First-principles data

At the MACE-MPA-0 (machine-learned potential) level, TaRuCoAl in F-43m shows a ν (Hill average) of 0.342, a polycrystalline longitudinal sound velocity of 5.771 km/s, a polycrystalline shear wave velocity of 2.830 km/s and a Debye temperature from elastic constants of 392.8 K. At the WC level, W in Im-3m shows a ν (Hill average) of 0.294, a polycrystalline longitudinal sound velocity of 5.323 km/s, a polycrystalline shear wave velocity of 2.875 km/s and a Debye temperature from elastic constants of 380.4 K. Experimentally, it has a Poisson's ratio of 0.29 (wire), a longitudinal speed of sound of 5.15 km/s, a transverse speed of sound of 2.873 km/s and a Debye temperature of 310 K (3-layer polytype, calorimetric, fitted where Cm = half of 3R). According to DFT (PBEsol), HfNbCr4 in F-43m has a ν (Hill average) of 0.339, a polycrystalline longitudinal sound velocity of 5.931 km/s, a polycrystalline shear wave velocity of 2.931 km/s and a Debye temperature from elastic constants of 407.4 K. According to DFT (PBEsol), NbIrSi in F-43m has a ν (Hill average) of 0.324, a polycrystalline longitudinal sound velocity of 5.767 km/s, a polycrystalline shear wave velocity of 2.946 km/s and a Debye temperature from elastic constants of 381.9 K. At the DFT-LDA level, rock-salt InAs in Fm-3m shows a ν (Hill average) of 0.317, a polycrystalline longitudinal sound velocity of 4.078 km/s, a polycrystalline shear wave velocity of 2.112 km/s and a Debye temperature from elastic constants of 249.4 K. In the lab, InAs (F-43m) shows a Poisson's ratio of 0.3, a longitudinal speed of sound of 4.28 km/s and a transverse speed of sound of 2.35 km/s. In the lab, InAs (zinc blende, F-43m) shows a Debye temperature of 247 K. According to rev-vdW-DF2, fluorite-type SnO2 has a ν (Hill average) of 0.373. In experiments on SnO2 (P42/mnm), the Poisson's ratio is 0.29 (single crystal, Voigt-Reuss-Hill average of ultrasonic elastic constants). According to PET-OMat-S (machine-learned potential), NbCoNi4 in F-43m has a ν (Hill average) of 0.291, a polycrystalline longitudinal sound velocity of 6.221 km/s, a polycrystalline shear wave velocity of 3.375 km/s and a Debye temperature from elastic constants of 489.9 K. At the HSE06 hybrid DFT level, alpha-TiCr2 shows a ν (Hill average) of 0.338, a polycrystalline longitudinal sound velocity of 7.264 km/s, a polycrystalline shear wave velocity of 3.591 km/s and a Debye temperature from elastic constants of 510.8 K. At the MACE-MPA-0 (machine-learned potential) level, TaNi4Zn in F-43m shows a ν (Hill average) of 0.309, a polycrystalline longitudinal sound velocity of 5.500 km/s, a polycrystalline shear wave velocity of 2.890 km/s and a Debye temperature from elastic constants of 416.5 K. According to DFT (PBEsol), LiCo2Si in Fm-3m has a ν (Hill average) of 0.228, a polycrystalline longitudinal sound velocity of 7.484 km/s, a polycrystalline shear wave velocity of 4.444 km/s and a Debye temperature from elastic constants of 683.5 K. At the MACE-MPA-0 (machine-learned potential) level, PtCo3 in Pm-3m shows a ν (Hill average) of 0.273, a polycrystalline longitudinal sound velocity of 5.424 km/s, a polycrystalline shear wave velocity of 3.030 km/s and a Debye temperature from elastic constants of 435.5 K. According to DFT (PBEsol), Pb2SeS in P4/mmm (3 + 3 superlattice) has a ν (Hill average) of 0.273, a polycrystalline longitudinal sound velocity of 3.480 km/s, a polycrystalline shear wave velocity of 1.943 km/s and a Debye temperature from elastic constants of 214.7 K. At the DFT (PBEsol) level, VRu3 in Pm-3m shows a ν (Hill average) of 0.287, a polycrystalline longitudinal sound velocity of 6.780 km/s, a polycrystalline shear wave velocity of 3.707 km/s and a Debye temperature from elastic constants of 519.9 K. According to PET-OMat-S (machine-learned potential), Zr3AlB in Pm-3m has a ν (Hill average) of 0.222, a polycrystalline longitudinal sound velocity of 6.466 km/s, a polycrystalline shear wave velocity of 3.865 km/s and a Debye temperature from elastic constants of 472.0 K. According to DFT (PBEsol), MnFeIr4Co2 in Pmmm (1/1 superlattice) has a ν (Hill average) of 0.241, a polycrystalline longitudinal sound velocity of 5.720 km/s, a polycrystalline shear wave velocity of 3.341 km/s and a Debye temperature from elastic constants of 477.1 K. According to DFT (PBEsol), rock-salt ZrN has a ν (Hill average) of 0.255, a polycrystalline longitudinal sound velocity of 8.061 km/s, a polycrystalline shear wave velocity of 4.620 km/s and a Debye temperature from elastic constants of 671.0 K. Experimentally, it has a Poisson's ratio of 0.25 and a Debye temperature of 515 K (B1, calorimetric, computed per mole of metal atoms only, low-temperature specific heat). According to r2SCAN meta-GGA, HfAuIn in F-43m has a ν (Hill average) of 0.295, a polycrystalline longitudinal sound velocity of 4.100 km/s, a polycrystalline shear wave velocity of 2.209 km/s and a Debye temperature from elastic constants of 261.8 K. At the PET-MAD-S 1.6 (machine-learned potential) level, AlNbO4 in Fd-3m shows a ν (Hill average) of 0.362, a polycrystalline longitudinal sound velocity of 7.953 km/s, a polycrystalline shear wave velocity of 3.694 km/s and a Debye temperature from elastic constants of 537.9 K. According to HSE06 hybrid DFT, LiIr2Si in Fm-3m has a ν (Hill average) of 0.260, a polycrystalline longitudinal sound velocity of 5.617 km/s, a polycrystalline shear wave velocity of 3.201 km/s and a Debye temperature from elastic constants of 464.4 K. According to PET-OMat-S (machine-learned potential), WFeCo4 in F-43m has a ν (Hill average) of 0.297, a polycrystalline longitudinal sound velocity of 5.239 km/s, a polycrystalline shear wave velocity of 2.814 km/s and a Debye temperature from elastic constants of 412.9 K. At the DFT (PBEsol) level, YbPdSb in F-43m shows a ν (Hill average) of 0.318, a polycrystalline longitudinal sound velocity of 3.714 km/s, a polycrystalline shear wave velocity of 1.919 km/s and a Debye temperature from elastic constants of 224.9 K. According to PET-OMat-S (machine-learned potential), CdCoNiIn in F-43m (remark: not the ground state) has a ν (Hill average) of 0.350. According to r2SCAN meta-GGA, Fe2Co4ZnSi in P4/mmm (1/1 superlattice) has a ν (Hill average) of 0.277, a polycrystalline longitudinal sound velocity of 6.569 km/s, a polycrystalline shear wave velocity of 3.648 km/s and a Debye temperature from elastic constants of 543.5 K. At the DFT (PBEsol) level, MoFePt2 in P4/mmm shows a ν (Hill average) of 0.273, a polycrystalline longitudinal sound velocity of 5.302 km/s, a polycrystalline shear wave velocity of 2.965 km/s and a Debye temperature from elastic constants of 406.2 K.